First-principles data

r2SCAN predicts that TaV2N3 (I4/mmm, No. 139) has a mean atomic volume of 10 A^3/atom.
PET-MAD-S 1.6 (machine-learned potential) gives W5GeSi9 (Fmm2, No. 42) (-1.6% [010] uniaxial strain) a mean atomic volume of 13 A^3/atom.
MS2 predicts that NiAl2 (P-3m1) (+1.5% biaxial strain in the (0001) plane) has a mean atomic volume of 14 A^3/atom.
PET-OMAD-S (machine-learned potential) predicts that Ag2InTaO5 (P4mm, No. 99) (at 10 GPa) has a mean atomic volume of 13 A^3/atom.
PBE predicts that PbSiGe2 (R3m, No. 160) has a mean atomic volume of 27 A^3/atom.
PBE predicts that Mg2Cd3ZnTe6 (C222, No. 21) has a mean atomic volume of 34 A^3/atom.
r2SCAN gives Ba2Ta2O7 (Imma) a mean atomic volume of 15 A^3/atom.
CHGNet 0.3.0 (machine-learned potential) gives B2 ErZn a mean atomic volume of 22 A^3/atom.
MEAM (force field) gives Pt2Mo-type VNi2 (at 1.5 GPa) (remark: doubtful: it relaxed to a cell whose proportions differ from the given one's by over 8%) a mean atomic volume of 12 A^3/atom. When VNi2 (Immm) at ambient pressure is measured, the volume is 11.57 Å³/atom (diffraction).
SevenNet-l3i5 (machine-learned potential) predicts that SnC2O6 (C222, No. 21) has a mean atomic volume of 13 A^3/atom.
PW91 gives Ni2CuAl3 (P4mm, No. 99) (+0.8% [001] uniaxial strain) a mean atomic volume of 13 A^3/atom.
PBE gives MgCdZnO3 (Cm, No. 8) (-3% equibiaxial strain in (001)) a mean atomic volume of 13 A^3/atom.
PBEsol predicts that InGa3As4 (P-43m, No. 215) (-1.2% equibiaxial strain in (001)) has a mean atomic volume of 24 A^3/atom.
PET-OMAD-S (machine-learned potential) predicts that RbYCdN2 (P222, No. 16) has a mean atomic volume of 24 A^3/atom.
PBE+D4 gives Li2GaAlO4 (Pc, No. 7) a mean atomic volume of 10 A^3/atom.
PBE gives HfZr3O8 (Pmm2) (+1% biaxial strain in the (010) plane) a mean atomic volume of 12 A^3/atom.
PBE+D3(BJ) predicts that WSTe (P6_3mc, No. 186) has a mean atomic volume of 20 A^3/atom.
PBE predicts that alpha-CdSO4 (+1% equibiaxial strain in (100)) has a mean atomic volume of 13 A^3/atom. As measured, unstrained CdSO4 (Pmn21) has a volume of 12.12 Å³/atom (diffraction).
PBEsol predicts that Ga3Sc2AlPN5 (P3, No. 143) (+1.5% equibiaxial strain in (11-20)) has a mean atomic volume of 13 A^3/atom.
GFN1-xTB (tight binding) gives Mo3WS8 (Imm2, No. 44) (+1.5% equibiaxial strain in (010)) (remark: doubtful: it relaxed to a cell whose proportions differ from the given one's by over 8%) a mean atomic volume of 18 A^3/atom.
PET-OMAD-S (machine-learned potential) predicts that Al4P3As (Amm2) has a mean atomic volume of 21 A^3/atom.
SevenNet-0 (machine-learned potential) gives Ta2CO (P-6m2, No. 187) a mean atomic volume of 11 A^3/atom.
LDA gives Sc4InN5 (Immm, No. 71) (+0.8% equibiaxial strain in (010)) a mean atomic volume of 11 A^3/atom.
PBEsol predicts that Sc2YAlN4 (Pmmm, No. 47) (at 5 GPa) has a mean atomic volume of 11 A^3/atom.
PET-MAD-S 1.6 (machine-learned potential) gives Ge7Si (P3m1, No. 156) a mean atomic volume of 23 A^3/atom.
PET-MAD-S 1.6 (machine-learned potential) gives orthorhombic CaTiO3 (Pnma) a mean atomic volume of 11 A^3/atom. Experiment gives it a volume of 11.18 Å³/atom (diffraction).
LDA predicts that MnTe (P6_3/mmc, No. 194) has a mean atomic volume of 22 A^3/atom. As measured, MnTe (Fm-3m) has a volume of 26.73 Å³/atom (diffraction).
PBE+D3(BJ) predicts that Bi3SbS6 (R-3m) has a mean atomic volume of 25 A^3/atom.
LDA predicts that hexagonal BN (-2.4% [0001] uniaxial strain) has a mean atomic volume of 8 A^3/atom. Experiment gives unstrained BN (P63/mmc) a volume of 9.04 Å³/atom (diffraction).
PBE predicts that PdNiGeSi (Pm, No. 6) has a mean atomic volume of 15 A^3/atom.
SevenNet-0 (machine-learned potential) predicts that SrPbSn2O6 (P4/mmm, No. 123) has a mean atomic volume of 14 A^3/atom.
GFN1-xTB (tight binding) gives CoNiSi4 (R-3m) a mean atomic volume of 14 A^3/atom.